Computed values

disilver sulfide (space group Cmcm) by HSE -> computed smallest direct band-gap energy E_g,dir 2.11 eV; vs experiment: Ag2S (monoclinic phase I (distorted anti-PbCl2 type), P21/c): band gap = 0.9 eV (synchrotron IR transmission)
B-type gadolinium disilicate by HSE -> computed smallest direct band-gap energy E_g,dir 6.50 eV